Computed values

formula, space group, case, theory, remark, result, experiment
K2Fe2O(C2O4)2Cl2·4H2O, "Fdd2, No. 43", -, r2SCAN+U+rVV10 shifted to the HSE06 gap, -, refractive index at long wavelengths 1.67; electronic permittivity 2.77; refractive index at 589 nm 1.70; birefringence at long wavelengths 0.053; birefringence at 589 nm 0.069; Abbe number 24, -
Rb2Li2ZrS4, C2/m, -, r2SCAN, -, distance to the next valence band 0.02 eV, -
K1 Mo3 S3, "P63/m, No. 176", -, r2SCAN, -, colour CIELAB (L*) 66; colour CIELAB (a*) 0.00; colour CIELAB (b*) -9; colour CIELAB (C*) 9, -
LaAg5, P6/mmm, -, r2SCAN, -, absorption of a small sphere in water (400 to 700 nm) 31 μm²/μm³; absorption of a small sphere in water (700 to 1350 nm) 4.3 μm²/μm³, -
C40 tantalum digermanide, -, -, r2SCAN, -, elastic constant (C11) 295 GPa; elastic constant (C12) 78.2 GPa; elastic constant (C13) 81.0 GPa; elastic constant (C33) 417 GPa; elastic constant (C44) 111 GPa, -
Heusler Ni2MnSn, Fm-3m, -, r2SCAN, -, states at Fermi level with spin-orbit coupling 0.51 per eV per atom, -
ThSn2O6, C2/m, -, r2SCAN+SOC, -, valence spin splitting 0.00 meV; valence spin splitting coefficient α 0.00 eV Å; conduction spin splitting 0.00 meV; conduction spin splitting coefficient α 0.00 eV Å, -
Pd1 Ru3 Y4, "P4/mmm, No. 123", -, r2SCAN, -, mean Bader basin volume (Y) 14.6 Å³; mean Bader basin volume (Ru) 25.5 Å³; mean Bader basin volume (Pd) 24.4 Å³, -
ordered Sc3In0.75Ga0.25, "P4/mmm, No. 123", -, r2SCAN, "metallic, and in good metals electrons carry most of the heat", bulk over shear modulus 1.51; longitudinal sound speed 5.34 km/s; transverse sound speed 3.16 km/s; mean sound speed 3.50 km/s; Debye temperature 369 K; minimum lattice thermal conductivity 0.81 W/(m K), -
caesium trivanadate, "P21/m, No. 11", -, r2SCAN, -, "electrons per atom (filled shells, Cs 5p) 6.0; band centre from the valence band top (filled shells, Cs 5p) -5.56 eV; electrons per atom (filled shells, V 3d) 2.9; band centre from the valence band top (filled shells, V 3d) -3.12 eV; electrons per atom (filled shells, O 2p) 4.7; band centre from the valence band top (filled shells, O 2p) -2.21 eV", -
Ba2 Ca6 Rh1, "Fm-3m, No. 225", -, r2SCAN, -, reflectance (450 nm) 50 %; reflectance (550 nm) 57 %; reflectance (633 nm) 51 %; reflectance (650 nm) 50 %, -
Co3 Dy2 Ge5, "C2/c, No. 15", -, r2SCAN, -, states at the Fermi level 0.44 per eV per atom, -
Ni1 Pt2 Sn4, "R-3m, No. 166", -, r2SCAN, -, volume 20 Å³/atom, -
Cl6 Mn1 Na2 Sr1, "R3, No. 146", -, r2SCAN+U+rVV10, -, calculated least direct gap 5.06 eV, -
CaPd3V4O12, R-3, -, r2SCAN+U, -, elastic constant (C11) 350 GPa; elastic constant (C12) 147 GPa; elastic constant (C13) 168 GPa; elastic constant (C33) 364 GPa; elastic constant (C44) 114 GPa; elastic constant (C14) -13.5 GPa, -
SrCuSeF, P4/nmm, -, r2SCAN shifted to the HSE06 gap, -, calculated onset above band gap 0.04 eV; onset of direct absorption at 10 per μm 3.49 eV; direct absorption at 589 nm 0.00 per μm; efficiency of an ideal solar cell 0.5 μm thick by direct absorption 11.1 %, -
Ce1 Ir1 Si2 Tc1, "I-4m2, No. 119", recoil-free γ-ray resonance absorption by iridium-193, r2SCAN, -, isomer shift against Ir metal (Ir) 0.19 mm/s, -
Rh1 Y1 Zr1, "Pnma, No. 62", -, r2SCAN, -, "electrons per atom (filled shells, Y 4d) 2.0; band centre from the Fermi level (filled shells, Y 4d) -1.87 eV; electrons per atom (filled shells, Zr 4d) 3.0; band centre from the Fermi level (filled shells, Zr 4d) -1.97 eV; electrons per atom (filled shells, Rh 4d) 8.3; band centre from the Fermi level (filled shells, Rh 4d) -2.89 eV", -
Mn3 Pd12 Sb1, "P4/mmm, No. 123", -, r2SCAN, -, states at the Fermi level per eV per atom of its element (Mn 3d) 0.17; states at the Fermi level per eV per atom of its element (Pd 4d) 0.61; states at the Fermi level per eV per atom of its element (Sb 5s) 0.050; states at the Fermi level per eV per atom of its element (Sb 5p) 0.24, -
Al2 Co2 Fe1 Ir2 Ti1, "P-4m2, No. 115", -, r2SCAN, -, mean Bader basin volume (Ti) 8.7 Å³; mean Bader basin volume (Fe) 10.2 Å³; mean Bader basin volume (Co) 13.4 Å³; mean Bader basin volume (Ir) 24.3 Å³; mean Bader basin volume (Al) 5.1 Å³, -
O9 Sc1 Sr3 V2, "P-3m1, No. 164", -, r2SCAN+U, -, colour CIELAB (L*) 52; colour CIELAB (a*) -2; colour CIELAB (b*) -10; colour CIELAB (C*) 10, -
Co1 Ga3 Sr1, "P63/mmc, No. 194", -, r2SCAN, -, net magnetic moment 0.0 μB/atom, -
C2 Ge1 Ta3, "P63/mmc, No. 194", -, r2SCAN, -, bulk modulus 251 GPa, -
Li4 S8 Ti3, "R-3m, No. 166", -, r2SCAN shifted to the HSE06 gap, -, refractive index at long wavelengths 3.20; electronic permittivity 10.2; refractive index at 589 nm 3.66; birefringence at long wavelengths 0.840; birefringence at 589 nm 0.847; onset of direct absorption at 1 per μm 1.01 eV, -
Al1 Cu2 Ga1 Ni2 Ti2, "P-4m2, No. 115", -, r2SCAN, -, interband ε2 (3 eV) 13; interband ε2 (5 eV) 9.9, -
Cs2U2PuTe6, C2/m, -, r2SCAN+rVV10, -, electron density of states mass 3.9 m_e; effective density of conduction states at 300 K 1.9e+20 per cm³; distance to the next conduction band of its spin 0.20 eV; distance to the conduction bottom of the other spin 1.22 eV; hole mass 3.8 m_e; hole density of states mass 6.7 m_e, -
Co2 Te6 V1, "C2/m, No. 12", -, r2SCAN+rVV10, -, calculated band gap 0.0 eV, -
Eu4 I6 O1, "P63mc, No. 186", -, r2SCAN+rVV10, -, volume 33 Å³/atom, "volume = 34.07 Å³/atom (293 K, diffraction)"
Cu1 N1 Ni1 Sr2, "P4/mmm, No. 123", -, r2SCAN, "metallic, and in good metals electrons carry most of the heat", bulk over shear modulus 1.91; longitudinal sound speed 4.65 km/s; transverse sound speed 2.58 km/s; mean sound speed 2.88 km/s; Debye temperature 314 K; minimum lattice thermal conductivity 0.73 W/(m K), -
Al1 Mn1 Ru1 Ta1, "F-43m, No. 216", -, r2SCAN, -, volume 14 Å³/atom, -
Chevrel phase InMo6Se8, "R-3, No. 148", -, r2SCAN, "metallic, and in good metals electrons carry most of the heat", bulk over shear modulus 2.36; longitudinal sound speed 2.96 km/s; transverse sound speed 1.54 km/s; mean sound speed 1.72 km/s; Debye temperature 184 K; minimum lattice thermal conductivity 0.43 W/(m K), -
C36H28CuN2O2, "P-1, No. 2", -, r2SCAN+rVV10 shifted to the HSE06 gap, -, onset of direct absorption at 1 per μm 3.16 eV; calculated onset above band gap 0.36 eV; onset of direct absorption at 10 per μm 3.32 eV; direct absorption at 589 nm 0.00 per μm; efficiency of an ideal solar cell 0.5 μm thick by direct absorption 3.0 %, -